First-principles data

| Crystal | Symmetry | System | observed | Theory | Remark | Result |
|---|---|---|---|---|---|---|
| zinc cadmium indium oxide (ZnCdIn₄O₈) | F4̄3m, cubic | neutral native Zn interstitial (Znᵢ), 28-atom cell, from the pure elements | - | PBEsol+D3(BJ) | doubtful: it includes the strain energy of another functional's geometry | ΔEf 2.11 eV |
| Ga₂Al₃P₄As | Cm, monoclinic | - | - | GGA-PBEsol | - | lattice parameter along the a axis 6.738 Å; cell parameter along the b axis 3.890 Å; c 16.04 Å |
| indium sulfide (InS) | P6₃/mmc, hexagonal | free-standing 2D crystal, 2 layers | bulk InS (orthorhombic, Pnnm): smallest direct gap 2.58 eV (single crystal, 10 K, optical absorption) | r2SCAN+D4 | - | calculated smallest direct gap 1.856 eV |
| gallium nitride (GaN) | - | Ga-site Cd (CdGa), 1 in 18 | - | GGA-PBEsol | - | lattice parameter along the a axis 3.200 Å; c 5.233 Å; mean distance between the dopant and its 4 nearest neighbours 2.170 Å; volume change per atom 1.966 % |